Simulation summary

zinc-blende CdSe, ε_[001] = -1.5%, uniaxial / PET-OMat-S (machine-learned potential) (remark: without LO-TO splitting) / ω_max(Γ): 156 cm⁻¹; vs measured: unstrained CdSe (zincblende, F-43m): zone-centre TO phonon 169 cm⁻¹ (300 K)
platinum ruthenium nickel silicide (PtRuNi2Si4) in Pm / MACE-MPA-0 (machine-learned potential) (remark: without LO-TO splitting) / ω_max(Γ): 372 cm⁻¹
Mn2PI in P3m1 / PET-OMat-S (machine-learned potential) (remark: not the ground state; doubtful: it relaxed to a cell whose proportions differ from the given one's by over 8%; without LO-TO splitting) / ω_max(Γ): 319 cm⁻¹
Pb2SeTe in R-3m / DFT-LDA (remark: without LO-TO splitting) / ω_max(Γ): 127 cm⁻¹
scandium yttrium aluminum nitride (Sc3YAl2N6) in C2/m / DFT (PBEsol) (remark: without LO-TO splitting) / ω_max(Γ): 644 cm⁻¹
sodium indium germanide (Na5InGe2) in P2_1/m / MACE-MPA-0 (machine-learned potential) (remark: without LO-TO splitting) / ω_max(Γ): 217 cm⁻¹
ScGaAlN3 in I4mm / SevenNet-0 (machine-learned potential) (remark: without LO-TO splitting) / ω_max(Γ): 709 cm⁻¹
SiGe in Pmma, -1.6% uniaxial strain along [001] / Tersoff (force field) (remark: without LO-TO splitting) / ω_max(Γ): 516 cm⁻¹; vs measured: Si0.5Ge0.5 (diamond-type random alloy, Fd-3m): highest zone-centre phonon 490 cm⁻¹ (film, 300 K, Raman scattering)
Na3SbTe4 in Pm-3m / DFT (PBEsol) (remark: without LO-TO splitting) / ω_max(Γ): 190 cm⁻¹
hexagonal La2O3 in P-3m1, +2% uniaxial strain along [11-20] / DFT (PBEsol) (remark: without LO-TO splitting) / ω_max(Γ): 439 cm⁻¹; vs measured: unstrained La2O3 (P-3m1): highest zone-centre phonon 408 cm⁻¹ (single crystal, Raman spectroscopy)
Ta5VC6 in Pmmm / PET-MAD-S 1.6 (machine-learned potential) (remark: without LO-TO splitting) / ω_max(Γ): 638 cm⁻¹
TaWS4, sheet, -1.5% uniaxial strain in its plane, at right angles to a shortest lattice vector / DFT (PBEsol) (remark: without LO-TO splitting) / ω_max(Γ): 398 cm⁻¹